Calculations on Ba3NaSbO6 (R-3c, rhombohedral) with r2SCAN+U ΔSCF, scaled to measurement yield an estimated position of the lowest-energy 4f–5d absorption of trivalent cerium of 3.17 eV.

Calculations on LaTlP2S6 (P21/c, monoclinic) with PBEsol ΔSCF, scaled to measurement yield an estimated position of the lowest-energy 4f–5d absorption of trivalent cerium of 3.56 eV.

Calculations on ordered Sr0.8Ca0.2O (R-3m, rhombohedral) with r2SCAN+U ΔSCF, scaled to measurement yield an estimated position of the lowest-energy 4f–5d absorption of trivalent cerium of 2.39 eV.

Calculations on AlCa2O3Br (P4/nmm, tetragonal) with r2SCAN+U ΔSCF, scaled to measurement yield an estimated position of the lowest-energy 4f–5d absorption of trivalent cerium of 3.42 eV.

With PBEsol ΔSCF, scaled to measurement, we obtain for GaLaBaO4 (P212121, orthorhombic) an estimated position of the lowest-energy 4f–5d absorption of trivalent cerium of 3.24 eV.

With r2SCAN+U ΔSCF, scaled to measurement, we obtain for Y3AlO6 (Cmc21) an estimated position of the lowest-energy 4f–5d absorption of trivalent cerium of 3.02 eV.

Calculations on Ba3SrSb2O9 (P-1) with r2SCAN+U ΔSCF, scaled to measurement yield an estimated position of the lowest-energy 4f–5d absorption of trivalent cerium of 3.15 eV.

With r2SCAN+U ΔSCF, scaled to measurement, we obtain for petedunnite (ZnCaSi2O6) (C2/c, monoclinic) an estimated position of the lowest-energy 4f–5d absorption of trivalent cerium of 3.78 eV.

Calculations on Ba2SiSe2S2 (P21/m, monoclinic) with PBEsol ΔSCF, scaled to measurement yield an estimated position of the lowest-energy 4f–5d absorption of trivalent cerium of 3.28 eV.

Calculations on cubic SrF2 with PBEsol ΔSCF, scaled to measurement yield an estimated position of the lowest-energy 4f–5d absorption of trivalent cerium of 4.12 eV.

With PBEsol ΔSCF, scaled to measurement, we obtain for Gd3GaO6 (Cmc21) an estimated position of the lowest-energy 4f–5d absorption of trivalent cerium of 3.11 eV.

Calculations on Ga3Sr3Ge2SbO14 (P321, trigonal) with PBEsol ΔSCF, scaled to measurement yield an estimated position of the lowest-energy 4f–5d absorption of trivalent cerium of 3.46 eV.